Simulation summary

DFT (PBEsol) predicts that TiRu2Cu (P4/mmm) (on the lattice of TiRu2Al) has a density of states within about 0.2 eV of the Fermi energy of 1.248 states/eV per atom and a ⟨vF⟩ of 3.092 10⁵ m/s.
hybrid DFT (HSE06) gives ordered CdS0.5Se0.5 (P-6m2, hexagonal) (+2.4% equibiaxial strain in (0001), other strain components zero) a theoretical smallest direct gap of 0.511 eV.
MACE-MPA-0 (machine-learned potential) gives AgMg2OH3 (P4/mmm) a formation enthalpy of -0.57 eV/atom.
DFT (r2SCAN) predicts that HfVMnOs (F-43m, cubic) has a ⟨vF⟩ of 3.994 10⁵ m/s.
vdW-DF-cx gives Mg2PbP2 (P-4m2, tetragonal) a density of states within about 0.2 eV of the Fermi energy of 0.431 states/eV per atom.
DFT (PBE) predicts that cesium thallium trichloride (Fm-3m, cubic) has an average volume per atom of 36.2 A^3/atom.
MACE-MPA-0 (machine-learned potential) gives AgCo3 (Pm-3m, cubic) a longitudinal sound speed in the polycrystalline material of 5.325 km/s, a vt (polycrystal) of 2.801 km/s and an elastic Debye temperature θD of 400.4 K.
MACE-MPA-0 (machine-learned potential) gives W3Mn (Pm-3n) (remark: without LO-TO splitting) a highest Γ-point phonon frequency of 145 1/cm.
PBE+D3(BJ) predicts that WMo2VS8 (P3m1) (+3% uniaxial strain along [11-20]) has a net magnetization of 0.07 μ_B/atom.
GW (G₀W₀@PBE) predicts that Co3InSnS2 (R-3m) has a theoretical Eg of 0.52 eV.
DFT (r2SCAN) gives CdCrS2 (R3m) (remark: doubtful: it includes the strain energy of another functional's geometry) a formation enthalpy of -0.69 eV/atom.
DFT (PBE) predicts that Y2TaNbO8 (C2) has a mh* (harmonic average over directions) of 1.861 m₀.
WC gives ScAlO3 (R3c) a theoretical smallest direct gap of 4.783 eV.
DFT (LDA) predicts that HgMnS2 (R3m, rhombohedral) (remark: not the ground state) has a maximum local spin moment of 4.630 μ_B.
DFT (PBEsol) predicts that an ultrathin sheet of germanium telluride (+2% equibiaxial in-plane strain) has an ionisation energy of 4.34 eV.
DFT (PBE) predicts that Zn2Te3O8 (C2/c) has a theoretical smallest direct gap of 3.247 eV.
PET-MAD-S 1.6 (machine-learned potential) predicts that V2NbCN2 (Immm) has an average volume per atom of 9.6 A^3/atom.
DFT (LDA) predicts that selenium (C2/m, monoclinic) (external pressure of 4.5 GPa) has a ⟨vF⟩ of 6.482 10⁵ m/s.
DFT (PBE) gives Co10NiCu (P3m1, trigonal) (+1.6% biaxial strain parallel to (0001)) a maximum local spin moment of 1.780 μ_B and an average in-plane normal stress (+ tensile, − compressive) of 6.403 GPa.
optB88-vdW gives WMoSe2Te2 (P-6m2) an effective mass of electrons of 0.47 m₀.
RPBE gives an ultrathin sheet of InTeI (uniaxial ε = +3% along the shortest lattice translation) an ionisation energy of 6.07 eV.
HSE03 gives AlGaO3 (Pnma, orthorhombic) (constrained to the ScGaO3 lattice) a theoretical smallest direct gap of 3.202 eV. In the lab, AlGaO3 (alloy, R-3c) shows a band gap of 6.45 eV (film, XPS energy-loss onset).
PET-OMat-S (machine-learned potential) predicts that CsKAgGaCl6 (P42/mmc, tetragonal) has an average volume per atom of 28.1 A^3/atom.
DFT (PBE) predicts that zinc-blende InP (F-43m) (+1% biaxial strain in the (001) plane) has an average volume per atom of 26.7 A^3/atom. When unstrained InP (F-43m) is measured, the volume is 25.27 Å³/atom (diffraction).